Simulation summary

Task: estimate the HSE12 result for PtPdCaGe2 (I-4m2).
Answer: calculated energy gap 0.00 eV

Q: What does hybrid DFT (HSE06) give for RbCN5O2 (Cc)?
A: The calculated energy gap is 4.40 eV.

Experiment gives Cu2CdGeSe4 (I-42m) a band gap of 1.29 eV (300 K).
Task: estimate the DFT-PBEsol result for Cu2CdGeSe4 (C2).
Answer: calculated energy gap 0.00 eV

Experimentally, CaTe (Fm-3m) at ambient pressure has an optical gap of 4.1 eV.
Task: estimate the hybrid DFT (HSE06) result for CaTe (Pm-3m) (at 0.5 GPa).
Answer: calculated energy gap 0.38 eV

Q: What does HISS give for RhCo4RuMoTa (Amm2)?
A: The calculated energy gap is 0.00 eV.

Q: What does DFT (r2SCAN) give for Ag2BaAs2 (I4/mmm) (at 1 GPa)?
A: The calculated energy gap is 0.00 eV.

Task: estimate the MGGAC result for Ag2Se3 (Immm).
Answer: calculated energy gap 0.00 eV

Q: What does hybrid DFT (HSE06) give for Ge3Si2C3 (P-6m2)?
A: The calculated energy gap is 0.44 eV.

Task: estimate the PBEsol+DMFT result for LiCo2SbSe4 (I-42m) (-1.5% biaxial strain in the (001) plane, other dimensions held).
Answer: calculated energy gap 0.00 eV

Q: What does DD-r2SCANH give for CsUO3Br (P21/m) (+3% uniaxial strain along [010], other dimensions held)?
A: The calculated energy gap is 4.95 eV.

Task: estimate the hybrid DFT (HSE06) result for Cu3AsTe4 (Pmn21).
Answer: calculated energy gap 0.00 eV

Task: estimate the DFT (r2SCAN) result for YNaK2Cl6 (R-3) (+3% biaxial strain in the (0001) plane, other dimensions held).
Answer: calculated energy gap 5.82 eV

Task: estimate the HISS+SOC result for SnCdS (P21/m).
Answer: calculated energy gap 0.00 eV

Q: What does hybrid DFT (HSE06) give for CuScBaSe3 (Cmcm) (+1.5% uniaxial strain along [100])?
A: The calculated energy gap is 1.56 eV.

Task: estimate the M11 result for MgSnPbTe3 (C2/c) (C2 order with 71% unlike pairs) (remark: doubtful: a label or description may not fit the structure that was computed).
Answer: calculated energy gap 4.74 eV

Q: What does DFT (r2SCAN) give for CoAg2Mo (Cmcm) (on the lattice of MoIr2Co)?
A: The calculated energy gap is 0.00 eV.